When titanium carbide (Ti6C5) (C2/m) is calculated with r2SCAN, the volume per atom is 11 Å^3/atom.

Experimentally, CuGaO2 (Pna21) has a volume of 11.90 Å³/atom (293 K, diffraction). When wurtzite-derived beta-copper gallium oxide is calculated with PBEsol, the volume per atom is 12 Å^3/atom.

When ordered Hg0.25Zn0.75Te (P3m1) is calculated with PBE, the volume per atom is 32 Å^3/atom.

We ran r2SCAN on Ti4C3Si (P63/mmc) (remark: doubtful) and found that its density of states within about 0.4 eV of the Fermi energy is 0.244 states/eV per atom.

When sodium aluminum silicide (NaAlSi) (P4/nmm) (+2.25% biaxial strain in the (001) plane) is calculated with PBEsol (remark: without LO-TO splitting), the maximum zone-center phonon frequency (no LO-TO splitting) is 381 cm⁻¹.

When calcium lead titanium oxide (CaPbTi2O6) (P4mm) is calculated with HSE06, the calculated band-gap energy is 3.0 eV.

We ran LDA on indium disilicate (C2/m) (-3% biaxial strain in the (100) plane) and found that its energy relative to the unstrained structure is 15.89 meV per atom and its average in-plane stress (tensile positive) is -7.157 GPa.

When potassium lanthanum hafnium oxide (KLaHf2O6) (P4/mmm) is calculated with PBE, the calculated band-gap energy is 3.5 eV.

We ran r2SCAN on tin(IV) nitride (I-43d) (remark: doubtful) and found that its directional harmonic mean hole mass ⟨1/mh*⟩⁻¹ is 1.070 m_e.

Experimentally, unstrained P3N5 (Imm2) has a volume of 9.25 Å³/atom (diffraction). We ran PET-OMat-S (machine-learned potential) on γ-P3N5 (Imm2) (-1.2% biaxial strain in the (001) plane) and found that its volume per atom is 9 Å^3/atom.

We ran LAK on Nb3AsP2 (Cm) (Cm order with 25% unlike pairs) (remark: doubtful: it includes the strain energy of another functional's geometry) and found that its ΔEf is -0.9 eV per atom.

We ran PBEsol on LiScZn2O4 (P4/mmm) (remark: doubtful: it includes the strain energy of another functional's geometry) and found that its ΔEf is -1.8 eV per atom.

We ran PBE+U on Na3Cr2FeO6 (C2/m) and found that its a-axis length is 13.91 Å, its b-axis length is 3.047 Å, its lattice constant c is 6.434 Å and its angle β between the conventional lattice vectors a and c is 107.9 °.

We ran PBEsol on ordered Cd0.4Zn0.6S0.6Se0.4 (R3m) (+3% uniaxial strain along [0001], other dimensions held) and found that its energy relative to the unstrained structure is 7.031 meV per atom and its uniaxial stress (+ tensile, − compressive) is 3.521 GPa.

We ran PET-OMat-S (machine-learned potential) on ruthenium cobalt silicide (RuCo3Si8) (C2/m) (remark: without LO-TO splitting) and found that its maximum zone-center phonon frequency (no LO-TO splitting) is 355 cm⁻¹.

We ran PBEsol on a 2D slab of HfSSe (+1% biaxial strain in its plane) (remark: doubtful) and found that its ionization potential (IP) is 5.8 eV.

When RuCuAl2 intermetallic (Amm2) is calculated with PET-OMat-S (machine-learned potential) (remark: without LO-TO splitting), the maximum zone-center phonon frequency (no LO-TO splitting) is 382 cm⁻¹.

When ordered Sn0.2Si0.3Ge0.5 (I-4m2) is calculated with GFN1-xTB (tight binding), the volume per atom is 25 Å^3/atom.

We ran optB88-vdW on scandium indium nitride (Sc2InN3) (C2/c) (remark: doubtful: it includes the strain energy of another functional's geometry) and found that its ΔEf is -1.4 eV per atom.

When ordered Cs0.5K0.5F (R-3m) is calculated with PW91, the conduction-band effective mass is 0.47 m_e.

When VTi4CN4 (Immm) (-0.8% biaxial strain in the (001) plane) is calculated with r2SCAN, the volume per atom is 9 Å^3/atom.

When PbRuO3Se (Amm2) is calculated with PBEsol, the density of states within about 0.2 eV of the Fermi energy is 0.648 states/eV per atom, the spin polarization near the Fermi level is 13.33 % and the largest atomic spin magnetic moment is 0.732 Bohr magnetons.

We ran PBEsol on WMoSi4 (P2) (-1.6% biaxial strain in the (001) plane) and found that its a-axis length is 4.509 Å, its b-axis length is 6.485 Å, its lattice constant c is 8.005 Å, its crystal density is 8.345 g cm⁻³, its mean NN distance is 2.520 Å and its distance from silicon to the closest atom in its first coordination shell is 2.511 Å.

We ran PBEsol on CoNiAl2 intermetallic (P2/m) (+1.5% biaxial strain in the (010) plane) and found that its net magnetic moment μ is 0.2 μ_B/atom.